Calculated properties

ordered GeTe0.5Se0.5 (space group Pm), for T = 300 K
functional: r2SCAN+rVV10
phonon thermal conductivity (κph): 2.7 W m⁻¹ K⁻¹
κL (isotopically pure): 2.7 W m⁻¹ K⁻¹
lattice thermal conductivity of a polycrystal with 100 nm grains: 2.3 W m⁻¹ K⁻¹
lattice thermal diffusivity αL: 1.7 mm²/s
isochoric heat capacity Cv: 1.58 MJ/(m³ K)
heat-capacity-weighted anharmonic linewidth (% of frequency): 2.3
expt.: GeTe0.5Se0.5 (alloy, R3m): thermal conductivity 1 W/(m K) (300 K, less the electrons' part)

Cd3BeS4 (space group P-43m), for T = 300 K
functional: DFT-r2SCAN
phonon thermal conductivity (κph): 7.8 W m⁻¹ K⁻¹
κL (isotopically pure): 8.1 W m⁻¹ K⁻¹
lattice thermal conductivity of a polycrystal with 100 nm grains: 3.5 W m⁻¹ K⁻¹
lattice thermal diffusivity αL: 4.7 mm²/s
isochoric heat capacity Cv: 1.67 MJ/(m³ K)
heat-capacity-weighted anharmonic linewidth (% of frequency): 1.4

Ho3ScO6 (space group R-3), for T = 300 K
functional: DFT-r2SCAN
κL along a: 13 W m⁻¹ K⁻¹
b-direction phonon thermal conductivity kph: 13 W m⁻¹ K⁻¹
κ_lat (c axis): 11 W m⁻¹ K⁻¹

Gd2CuO4 (space group Cmce), for T = 600 K
functional: DFT-r2SCAN
phonon thermal conductivity (κph): 3.4 W m⁻¹ K⁻¹
κL (isotopically pure): 3.4 W m⁻¹ K⁻¹
lattice thermal conductivity of a polycrystal with 100 nm grains: 3.0 W m⁻¹ K⁻¹
lattice thermal diffusivity αL: 1.1 mm²/s
isochoric heat capacity Cv: 3.05 MJ/(m³ K)
heat-capacity-weighted anharmonic linewidth (% of frequency): 5.4

Ba2FeS3 (space group Pnma), for T = 600 K
functional: r2SCAN+rVV10
phonon thermal conductivity (κph): 1.3 W m⁻¹ K⁻¹
κL (isotopically pure): 1.3 W m⁻¹ K⁻¹
lattice thermal conductivity of a polycrystal with 100 nm grains: 1.1 W m⁻¹ K⁻¹
lattice thermal diffusivity αL: 0.86 mm²/s
isochoric heat capacity Cv: 1.55 MJ/(m³ K)
heat-capacity-weighted anharmonic linewidth (% of frequency): 4.1

IrSiS (space group P2_1/c), for T = 300 K
functional: DFT-r2SCAN
κL along a: 27 W m⁻¹ K⁻¹
b-direction phonon thermal conductivity kph: 34 W m⁻¹ K⁻¹
κ_lat (c axis): 30 W m⁻¹ K⁻¹

ordered Mg0.5Hg0.5O (space group R-3m), for T = 300 K
functional: DFT-r2SCAN
phonon thermal conductivity (κph): 22 W m⁻¹ K⁻¹
κL (isotopically pure): 22 W m⁻¹ K⁻¹
lattice thermal conductivity of a polycrystal with 100 nm grains: 14 W m⁻¹ K⁻¹
lattice thermal diffusivity αL: 8.8 mm²/s
isochoric heat capacity Cv: 2.48 MJ/(m³ K)
heat-capacity-weighted anharmonic linewidth (% of frequency): 2.0

CsNdHgSe3 (space group Cmcm), for T = 300 K
functional: r2SCAN+rVV10
phonon thermal conductivity (κph): 0.90 W m⁻¹ K⁻¹
κL (isotopically pure): 0.91 W m⁻¹ K⁻¹
lattice thermal conductivity of a polycrystal with 100 nm grains: 0.73 W m⁻¹ K⁻¹
lattice thermal diffusivity αL: 0.72 mm²/s
isochoric heat capacity Cv: 1.26 MJ/(m³ K)
heat-capacity-weighted anharmonic linewidth (% of frequency): 3.4